Computed values

We ran MS2 on RuCo3Si8 (No. 65) and found that its density of states within about 0.4 eV of the Fermi level is 0.381 states/eV per atom.
When nickel monosilicide (NiSi) (No. 59) (uniaxial strain ε = +2.4% along [010]) is calculated with RPBE, the volume is 12.0 Å³ per atom. Measurements on unstrained NiSi (Pnma) find a volume of 12.09 Å³/atom (diffraction).
We ran DFT-PBE on B2 ScCu (Pm-3m) and found that its bulk modulus is 89 GPa.
We ran DFT-PBE on a 2D sheet of SnSSe (biaxial strain ε∥ = +0.8%) and found that its lowest optical phonon at the zone centre (negative if imaginary) is 125.8 cm⁻¹.
When AlB2N3 (No. 38) is calculated with PBE+D3(BJ), the longest distance from N to its first shell of neighbours is 1.653 Å.
We ran DFT-PBEsol on ordered Sn0.5Si0.5O2 (No. 20) (-1% biaxial strain parallel to (001)) (remark: doubtful) and found that its hole mass (harmonic mean over directions) is 3.783 m_e.
When LuBi2O4Cl (No. 123) (-0.5% biaxial strain parallel to (001)) is calculated with DFT-PBE, the lattice constant a is 3.836 Å, the lattice constant c is 9.069 Å, the density is 8.617 g/cm³, the mean distance to the nearest neighbour is 2.395 Å, the shortest distance from Lu to its first shell of neighbours is 2.340 Å and the longest distance from Lu to its first shell of neighbours is 2.340 Å. In experiments on unstrained LuBi2O4Cl (P4/mmm), a = 3.823, c = 8.856 Å (diffraction).
We ran r2SCAN+D3(BJ) on Hf2ZrS3Se3 (P3m1) (+1.5% biaxial strain in the (0001) plane) and found that its volume is 24.3 Å³ per atom.